First-principles data

- CaMgMnO4F (C2/c): r2SCAN+U mean atomic volume 12.1 Å^3/atom
- CdMnGeCl6 (P42nm): r2SCAN+U+rVV10 mean atomic volume 24.4 Å^3/atom
- LiTlSnS2 (C2/m): r2SCAN+rVV10 mean atomic volume 24.5 Å^3/atom
- Co5ZnGa4 (P4/mmm): DFT (r2SCAN) mean atomic volume 11.7 Å^3/atom
- CaCuGa4 (Cmcm): DFT (r2SCAN) mean atomic volume 17.7 Å^3/atom
- BaTaVO6 (P3): DFT (r2SCAN) mean atomic volume 14.8 Å^3/atom
- CrFeB2 (Amm2): DFT (r2SCAN) mean atomic volume 8.2 Å^3/atom
- BaNiRuAs2 (I-4m2): DFT (r2SCAN) mean atomic volume 20.7 Å^3/atom
- Fe3GeN (P-4m2): DFT (r2SCAN) mean atomic volume 11.5 Å^3/atom
- La6Pd2N (P2_1/c): DFT (r2SCAN) mean atomic volume 28.7 Å^3/atom
- C6H4FeN3O4S (P-1): r2SCAN+rVV10 mean atomic volume 11.7 Å^3/atom [measured: volume 12.53 Å³/atom (200 K, diffraction)]
- Mn2Ga3 (P4/m): DFT (r2SCAN) mean atomic volume 14.4 Å^3/atom